First-principles data

[r2SCAN] Ti2Si3C5 [R3m], -0.8% uniaxial strain along [1-100]: strain energy Es = 0.811 meV/atom, uniaxial stress (+ tensile, − compressive) = -2.744 GPa
[HSE06@PBE] BiSbSeTe2, free-standing 2D crystal, -3% uniaxial strain along a shortest lattice vector: electron affinity (EA) = 4.01 eV
[rigid-ion Morse (force field)] Ba2ZrTiO6 [P4/mmm]: mean atomic volume = 13.9 Å^3/atom
[revPBE] zinc-blende cadmium sulphide: calculated Eg^dir = 1.172 eV; vs measured: band gap 2.42 eV (sphalerite, 298 K)
[r2SCAN] calcite-type AlBO3 [R-3c]: E_form = -2.96 eV/atom
[PBE0@PBE] lutetium tantalate [P-4m2], at 4.5 GPa: calculated Eg^dir = 5.883 eV
[rev-vdW-DF2] B6N5P [P-62m], at 1.5 GPa: mean atomic volume = 9.6 Å^3/atom
[PBE] PbSnSSe [Pmm2], -0.75% biaxial strain in the (001) plane: frequency of the lowest Γ-point optical mode (negative values denote imaginary frequencies) = 34.21 1/cm
[PBEsol] ScGe3B3 [R3m]: near-Fermi-level density of states (DOS, window half-width ≈ 0.2 eV) = 0.486 states/eV per atom
[PBEsol] tausonite (STO), +2.4% uniaxial strain along [111]: strain energy Es = 5.744 meV/atom, uniaxial stress (+ tensile, − compressive) = 6.561 GPa
[r2SCAN] α-quartz silica, at 6 GPa: mean atomic volume = 11.2 Å^3/atom; vs measured: SiO2 (P3121) at ambient pressure: volume 12.58 Å³/atom (diffraction)
[PET-OMAD-S (machine-learned potential)] CsCl-type AlPd, +1.6% uniaxial strain along [110] (remark: without LO-TO splitting): ω_max(Γ) = 244 1/cm